Simulation summary

[PET-OMat-S (machine-learned potential)] Ga1 Hf1 Ni1 [P-62m], (0001) biaxial strain, ε = +3%: atomic volume = 16 A^3/atom
[AM05] As2 Ge1 O8 Pb1 [C2/m]: atomic volume = 13 A^3/atom
[OFR2] Al1 Cr4 [I4/m]: atomic volume = 12 A^3/atom
[HSE06+D3(BJ)] C18H10Cl2O2S2 [P-1], -3.6% uniaxial strain along [100]: atomic volume = 11 A^3/atom [lab value: unstrained C18H10Cl2O2S2 (P-1): volume 11.20 Å³/atom (130 K, diffraction)]
[DFT (PBEsol)] Ir3 Nb1 [P63/mmc]: atomic volume = 15 A^3/atom [lab value: Ir3 Nb1 (Pm-3m): volume 14.75 Å³/atom (diffraction)]
[DFT (PBEsol)] B2 Co1 Fe1 [Amm2]: atomic volume = 8 A^3/atom
[DFT (PBEsol)] As2 Au4 Ca1 [R-3m]: atomic volume = 19 A^3/atom
[DFT (PBEsol)] Ti2V3Fe [R-3m]: atomic volume = 14 A^3/atom